Volume, by material and method

HfGeTe (P4/nmm). Calculations give 21.64 Å³/atom with PBE, 21.23 Å³/atom with r2SCAN+D4, 20.24 Å³/atom with LDA, 23.57 Å³/atom with r2SCAN, 20.93 Å³/atom with AM05, 21.08 Å³/atom with MACE-MPA-0 (machine-learned potential), 21.23 Å³/atom with HSE06 and 20.71 Å³/atom with PBEsol. In the lab it is 21.22 Å³/atom (diffraction).

Pd3Pb (Pm-3m). Calculations give 17.37 Å³/atom with PBE, 16.01 Å³/atom with LDA, 16.58 Å³/atom with vdW-DF-cx, 16.71 Å³/atom with r2SCAN+D4, 16.87 Å³/atom with r2SCAN, 16.79 Å³/atom with HSE06, 16.8 Å³/atom with PBE0 and 16.45 Å³/atom with PBEsol. Experiment gives 16.16 Å³/atom (diffraction).

Li2CrF6 (P21/c). Calculations give 10.2 Å³/atom with r2SCAN+U. Measurements give 10.38 Å³/atom (diffraction).

C2H4CdN8O2 (P-1). Calculations give 10.01 Å³/atom with r2SCAN+rVV10. Measurements give 10.34 Å³/atom (153 K, diffraction).

C5H5N6NaO (P21/c). Calculations give 10 Å³/atom with r2SCAN+rVV10. Experiment gives 10.43 Å³/atom (100 K, diffraction).

C5H12ClNO (P21/c). Calculations give 8.01 Å³/atom with r2SCAN+rVV10. In the lab it is 8.64 Å³/atom (100 K, diffraction) and 8.83 Å³/atom (190 K, diffraction).

Na2ZnGe2Se6 (I4/mcm). Calculations give 26.97 Å³/atom with PBE0, 25.34 Å³/atom with OFR2, 27.54 Å³/atom with PBE, 23.91 Å³/atom with LDA, 25.38 Å³/atom with vdW-DF-cx, 25.31 Å³/atom with PBEsol, 27.05 Å³/atom with HSE06 and 24.94 Å³/atom with PBE+D3. Experiment gives 25.62 Å³/atom (293 K, diffraction).

C16H12N2O2 (P-1). Calculations give 8.85 Å³/atom with r2SCAN+rVV10. Measurements give 9.50 Å³/atom (295 K, diffraction).